## CuFeI<sub>4</sub> in No. 82
MACE-MPA-0 (machine-learned potential) results
remark: not the ground state
bulk modulus B<sub>0</sub>: 5 GPa

## ScGeSbSe<sub>4</sub> in No. 160
LDA results
bulk modulus B<sub>0</sub>: 47 GPa

## Ba4BiSb3O10 in P1
HSE results
bulk modulus B<sub>0</sub>: 40 GPa

## ordered Cs<sub>0.5</sub>RbNa<sub>1.5</sub>Bi in No. 166
MACE-MPA-0 (machine-learned potential) results
bulk modulus B<sub>0</sub>: 12 GPa

## ordered Ga<sub>0.2</sub>Sc<sub>0.8</sub>N in No. 44
GGA-PBEsol results
bulk modulus B<sub>0</sub>: 153 GPa

## Sr4Br3Cl5 in Pm
GGA-PBEsol results
bulk modulus B<sub>0</sub>: 21 GPa

## TeAsI in No. 156
PET-MAD-S 1.6+D3(BJ) (machine-learned potential) results
bulk modulus B<sub>0</sub>: 23 GPa

## CdLaYAl in No. 216
PET-MAD-S 1.6 (machine-learned potential) results
bulk modulus B<sub>0</sub>: 56 GPa

## Ni<sub>2</sub>Ga<sub>2</sub>Sn in No. 164
GGA-PBEsol results
bulk modulus B<sub>0</sub>: 120 GPa

## Ca<sub>2</sub>HgCuP<sub>2</sub> in No. 187
GGA-PBEsol results
bulk modulus B<sub>0</sub>: 66 GPa

## Sc<sub>2</sub>GeN in No. 194
GGA-PBEsol results
bulk modulus B<sub>0</sub>: 131 GPa

## ordered InP<sub>0.75</sub>Sb<sub>0.25</sub> in No. 160
optPBE-vdW results
bulk modulus B<sub>0</sub>: 49 GPa

## KAg<sub>3</sub>HfSe<sub>4</sub> in No. 215
GGA-PBEsol results
bulk modulus B<sub>0</sub>: 35 GPa

## Pd<sub>5</sub>PtSn<sub>2</sub> in No. 139
SevenNet-0 (machine-learned potential) results
bulk modulus B<sub>0</sub>: 152 GPa

## RhCdAuZn3 in I4/mmm
GGA-PBEsol results
bulk modulus B<sub>0</sub>: 127 GPa

## LaSc<sub>2</sub>In in No. 123
r²SCAN results
bulk modulus B<sub>0</sub>: 45 GPa

## TiBiTe<sub>2</sub> in No. 187
HSE results
bulk modulus B<sub>0</sub>: 49 GPa

## MgZn<sub>5</sub>Se<sub>6</sub> in No. 25
PET-OMAD-S+D3(BJ) (machine-learned potential) results
bulk modulus B<sub>0</sub>: 64 GPa

## Pt<sub>4</sub>P<sub>3</sub>N<sub>5</sub> in No. 146
MACE-MPA-0 (machine-learned potential) results
bulk modulus B<sub>0</sub>: 116 GPa

## YLaSi<sub>2</sub> in No. 38
PET-OMat-S (machine-learned potential) results
bulk modulus B<sub>0</sub>: 77 GPa

## InPO4 in F-43m
GGA-PBEsol results
bulk modulus B<sub>0</sub>: 96 GPa
expt.: InPO4 (Cmcm): bulk modulus 97 GPa (powder, synchrotron XRD in a diamond anvil cell)

## LuInGa in No. 187
HSE results
bulk modulus B<sub>0</sub>: 68 GPa

## RbK2NaCl4 in P2/m
GGA-PBEsol results
bulk modulus B<sub>0</sub>: 19 GPa

## Ca<sub>2</sub>MoCuN<sub>2</sub> in No. 47
PET-OMat-S (machine-learned potential) results
bulk modulus B<sub>0</sub>: 82 GPa